{"compound": "K2Cr4O13", "space_group": "Pc", "method": "r2SCAN+U with independent particles and r2SCAN+U's gap, at long wavelengths", "independent-particle birefringence Δn in the long-wavelength limit": 0.075, "static refractive index in the independent-particle approximation": 2.12}
{"compound": "Sr2NiWO6", "space_group": "I4/m", "method": "r2SCAN+U, with HSE06's ε∞", "highest Γ-point phonon frequency including LO–TO splitting [cm⁻¹]": 853, "maximum principal refractive index n_max": 2.09}
{"compound": "YFe2Al10(010) surface", "space_group": "Cmcm", "method": "DFT-r2SCAN", "surface energy γ [J/m2]": 1.36}
{"compound": "SiSe2", "space_group": "P21/c", "method": "HSE06+D3", "E_f [eV atom⁻¹]": -0.49, "expt.": "SiSe2 (Ibam): formation enthalpy = -180 kJ/mol (298 K, thermochemical tables)"}
{"compound": "Sr3Ga4O9", "space_group": "Cmm2", "method": "r2SCAN0, of the electrons alone, at long wavelengths", "refr. index": 1.733, "optical anisotropy Δn": 0.002}
{"compound": "CaSc2Te4", "space_group": "P2/m", "method": "DFT-r2SCAN", "mass per unit volume [g/cc]": 4.78, "energy relative to competing phases [meV per atom]": 14, "atomization energy per atom [eV atom⁻¹]": 4.31}
{"compound": "ordered Ge0.125Si0.875", "space_group": "P-43m", "method": "r2SCANh", "calculated band gap [eV]": 1.01}
{"compound": "Sr2Cu3O4Cl2", "space_group": "I4/mmm", "method": "DFT-r2SCAN", "compression modulus [GPa]": 64}
{"compound": "LiGdMo2O8(100) surface", "space_group": "P2/c", "method": "r2SCAN+U", "remark": "perhaps lowered by a distortion", "surface energy γ [J/m2]": 0.54}
{"compound": "CrVMoO7", "space_group": "P-1", "method": "Boltzmann equation in r2SCAN+U", "coherence fraction κC/κL at 300 K (r2SCAN+U, BTE) [%]": 19.08, "mean fractional linewidth ⟨Γ/ω⟩ at T = 300 K from the r2SCAN+U phonon Boltzmann equation [%]": 2.94}
{"compound": "PrAgZn", "space_group": "Imm2", "method": "DFT-r2SCAN", "compression modulus [GPa]": 65}
{"compound": "D019 YAl3", "system": "wavelength: 633, thickness: 10", "method": "r2SCAN, for the best-conducting or the mean polarisation", "remark": "above a zero of ε1 at 1.27 eV that is too damped to count", "energy of the first plasmon for the polarisation of highest conductivity or averaged over polarisations [eV]": 14.55}
{"compound": "B20 RuGe", "space_group": "P213", "method": "r2SCAN0", "calculated band gap [eV]": 1.36, "expt.": "band gap = 0.15 eV (B20 cubic, ceramic, electrical resistivity)"}
{"compound": "NbRhP", "space_group": "Pnma", "method": "linear response in PBEsol", "electron-phonon coupling constant λ": 1.01}
{"compound": "In2GeTe", "space_group": "I-42d", "method": "DFT-HSE06", "atomic volume [Å3/atom]": 32.8}
{"compound": "TaNb2Mo2(131) surface", "space_group": "Cmcm", "method": "DFT-r2SCAN", "E_vac − EF [eV]": 4.35}
{"compound": "BiAuO2", "space_group": "P21/m", "method": "Meep, on r2SCAN with the gap of HSE06", "efficiency η of a metalens zone (λ = 633 nm) [%]": 71.2}
{"compound": "Ge2Te3", "space_group": "P1", "system": "temperature: 100", "method": "r2SCAN+D4", "κph ∥ c (100 K, BTE, r2SCAN) [W/m·K]": 0.86}
{"compound": "Li6Fe2O7", "space_group": "P-1", "method": "r2SCAN+U", "mass per unit volume [g/cc]": 3.25, "energy relative to competing phases [meV per atom]": -4}
{"compound": "Sc2RuAl3(21-30) surface", "space_group": "P63/mmc", "method": "r2SCAN+rVV10", "surface energy γ [J/m2]": 1.80}
{"compound": "GaIrO4", "space_group": "I41md", "method": "DFT-r2SCAN", "mass per unit volume [g/cc]": 8.75, "atomization energy per atom [eV atom⁻¹]": 4.91, "DOS at EF [per eV per atom]": 0.125}
{"compound": "Sc4SiTe3", "space_group": "P2/c", "method": "Meep, on r2SCAN+rVV10", "wire grid polarizer contrast ratio at 365 nm [dB]": 22.4, "pass-axis transmittance of the wire grid at 365 nm [%]": 68}
{"compound": "pyrochlore Lu2Ti2O7", "method": "DFT-r2SCAN", "mass per unit volume [g/cc]": 7.41, "energy relative to competing phases [meV per atom]": 19, "atomization energy per atom [eV atom⁻¹]": 7.04, "expt.": "density = 7290 kg/m³"}
{"compound": "LaAg2Zn3", "space_group": "P6/mmm", "method": "DFT-r2SCAN", "mass per unit volume [g/cc]": 7.95, "energy relative to competing phases [meV per atom]": -2, "atomization energy per atom [eV atom⁻¹]": 2.64, "DOS at EF [per eV per atom]": 0.49}
{"compound": "La2CF", "space_group": "R-3m", "method": "DFT-r2SCAN", "net spin moment [μB/atom]": 0.00}
{"compound": "La2S3", "space_group": "P21/m", "method": "DFT-r2SCAN", "net spin moment [μB/atom]": 0.00}
{"compound": "Ti4NbCo5", "space_group": "P4/mmm", "method": "DFT-r2SCAN", "ratio of the two largest principal plasma energies (smaller/larger)": 1, "flat-surface absorptance averaged over the solar spectrum [%]": 47, "visible light transmittance of a film 10 nm thick [%]": 21, "negative of the ratio of the real to the imaginary part of the permittivity at 633 nm": 0.00, "633 nm reflectivity [%]": 49, "polarization contrast in reflectance at 633 nm [points]": 0}
{"compound": "LaAu2Zn3(0001) surface", "space_group": "P6/mmm", "method": "DFT-r2SCAN", "surface energy γ [J/m2]": 1.15}
{"compound": "TiGeO4(110) surface", "space_group": "Cmmm", "method": "DFT-r2SCAN", "surface energy γ [J/m2]": 1.05}
{"compound": "Na2Sc(CO3)(PO4)", "space_group": "P21/m", "method": "an optimally tuned hybrid (PBE-based)", "calculated direct–fundamental bandgap difference (optimally tuned hybrid functional) [eV]": 0.07, "tuned fraction of short-range exact exchange [%]": 40.0, "spread of the Wannier function used for tuning [Å²]": 1.48}
{"compound": "Sr6ScAl(BO3)6", "space_group": "R-3", "system": "(02-21) surface", "method": "DFT-r2SCAN", "surface energy γ [J/m2]": 1.05}
{"compound": "Ga2GeSe", "space_group": "I-42d", "system": "(211) surface", "method": "DFT-r2SCAN", "surface energy γ [J/m2]": 0.68}